Simulation summary

Crystal; Space group; Case; Method; Result; experiment
Sr2TlTaO6; Fm-3m; -; r²SCAN; "cell parameter a 8.311 Å; theoretical density 7.597 g/cc; average nearest-neighbour interatomic distance 2.184 Å; mean bond length at the Sr site for 12-fold coordination 2.940 Å"; -
SrPbHf2O6; Imm2; +1% uniaxial strain along [001]; r²SCAN; "cell parameter a 5.787 Å; unit-cell edge length b 8.124 Å; lattice constant c 5.898 Å; theoretical density 8.957 g/cc; average nearest-neighbour interatomic distance 2.171 Å; shortest Pb nearest-neighbour distance 2.583 Å"; -
NiAg7; Fm-3m; -; r²SCAN; "cell parameter a 8.067 Å; theoretical density 10.30 g/cc; average nearest-neighbour interatomic distance 2.852 Å"; -
CrB-type NbB; -; -; r²SCAN; "cell parameter a 3.298 Å; unit-cell edge length b 8.744 Å; lattice constant c 3.167 Å; theoretical density 7.542 g/cc; average nearest-neighbour interatomic distance 2.146 Å; shortest B nearest-neighbour distance 1.884 Å"; a = 3.298, b = 8.724, c = 3.166 Å (diffraction, on the paper's own axes), density 7.6 g/cm³ (orthorhombic, theoretical density)
GeSH2; Cm; -; rVV10; "cell parameter a 6.120 Å; unit-cell edge length b 3.528 Å; theoretical density 2.332 g/cc; average nearest-neighbour interatomic distance 1.601 Å; β (conventional cell) 107.8 °"; -
PbTi2SnO6; Amm2; ε_biax = +2.4% in the (001) plane; r²SCAN; "cell parameter a 3.910 Å; unit-cell edge length b 7.790 Å; theoretical density 6.477 g/cc; average nearest-neighbour interatomic distance 1.976 Å; shortest O nearest-neighbour distance 1.725 Å; maximum distance from O to its first-shell neighbors 2.042 Å"; -
GaAl4BP6; Cm; -; r²SCAN; "cell parameter a 19.61 Å; unit-cell edge length b 3.742 Å; lattice constant c 6.193 Å; theoretical density 2.735 g/cc; average nearest-neighbour interatomic distance 2.239 Å; β (conventional cell) 90.10 °"; -
In4AlP5; I-4m2; -; r²SCAN; "cell parameter a 4.110 Å; lattice constant c 29.08 Å; theoretical density 4.333 g/cc; average nearest-neighbour interatomic distance 2.503 Å"; -
SrAuZn3; Fmm2; -; GGA-PBEsol; "cell parameter a 6.014 Å; unit-cell edge length b 6.029 Å; lattice constant c 11.09 Å; theoretical density 7.944 g/cc; average nearest-neighbour interatomic distance 2.702 Å; mean bond length at the Zn site for 4-fold coordination 2.579 Å"; -
Sn4GeTe5; I4; -; HSE; "cell parameter a 9.940 Å; lattice constant c 6.356 Å; theoretical density 6.269 g/cc; average nearest-neighbour interatomic distance 2.965 Å"; -
BaSrF2; R-3m; ε_biax = -1.5% in the (0001) plane; r²SCAN; "cell parameter a 4.382 Å; lattice constant c 20.10 Å; theoretical density 3.918 g/cc; average nearest-neighbour interatomic distance 2.502 Å; shortest Ba nearest-neighbour distance 2.689 Å; maximum distance from Ba to its first-shell neighbors 2.689 Å"; -
Al5P2As3; I-4m2; at 3 gigapascals; r²SCAN; "cell parameter a 3.915 Å; lattice constant c 27.63 Å; theoretical density 3.306 g/cc; average nearest-neighbour interatomic distance 2.391 Å; shortest As nearest-neighbour distance 2.418 Å; maximum distance from As to its first-shell neighbors 2.419 Å"; -